At the vdW-DF3-opt2 level, In4SeS3 [Cm] (-0.5% (100) biaxial strain) shows a computed smallest direct gap of 0.623 eV.
At the HSE06 level, InAlN2 [R-3m] (+3.6% (0001) biaxial strain) shows a computed smallest direct gap of 2.775 eV. As measured, Al0.5In0.5N (alloy, wurtzite, P63mc) has an optical gap of 2.56 eV (film, sputtered on sapphire, degenerate n-type 10^20-10^21 cm-3, Burstein-Moss shifted).
At the LAK level, MgAg2SnS4 [I-4] shows a computed smallest direct gap of 1.583 eV.
At the LDA level, YZnPO [R-3m] shows a computed smallest direct gap of 1.369 eV.
At the HSE06 level, Cs2H2FI3 [Fmm2] shows a computed smallest direct gap of 4.376 eV.
At the r2SCAN level, ScInZnSe3 [Cmcm] (-1% (010) biaxial strain) shows a computed smallest direct gap of 1.491 eV.
According to HSE06, Mg2SSe [R-3m] has a computed smallest direct gap of 3.713 eV.
At the r²SCAN0 level, LiGaS2 [I-42d] shows a computed smallest direct gap of 5.234 eV. Experimentally, LiGaS2 (orthorhombic Pna21) has a band gap of 4.15 eV (single crystal, optical absorption).
At the TASK level, GaAl2N3 [Imm2] (at a pressure of 20 GPa) shows a computed smallest direct gap of 4.692 eV. In experiments on GaAl2N3 (alloy, P63mc), the band gap is 4.87 eV (film, optical transmittance and reflectance).
At the LDA level, orthorhombic PbCl2 (at a pressure of 4 GPa) shows a computed smallest direct gap of 3.738 eV. As measured, PbCl2 (orthorhombic, Pnma) at ambient pressure has a band gap of 4.88 eV (298 K).
At the HSE06+D3(BJ) level, Se4O9 [R-3] (-1% biaxial strain in the (0001) plane) shows a computed smallest direct gap of 3.460 eV.
According to CAM-B3LYP+SOC, LaSc5O9 [Cm] (-0.8% uniaxial strain along [010]) has a computed smallest direct gap of 8.168 eV.
According to HISS, ZnAl2Se4 [P-42m] (+1.5% uniaxial strain along [110]) has a computed smallest direct gap of 3.482 eV, an energy relative to the unstrained cell of 1.559 meV/atom and a uniaxial stress, positive in tension of 1.391 GPa. Experiment gives unstrained ZnAl2Se4 (I-4) a band gap of 3.5 eV (single crystal, 298 K).
According to DD-r²SCANH, WN2 [Fd-3m] has a computed smallest direct gap of 1.323 eV.
At the RS-DDH level, Cs2KZrOBr5 [I4mm] shows a computed smallest direct gap of 5.631 eV.
According to LDA, Cs2InBiCl6 [Fm-3m] has a computed smallest direct gap of 1.288 eV.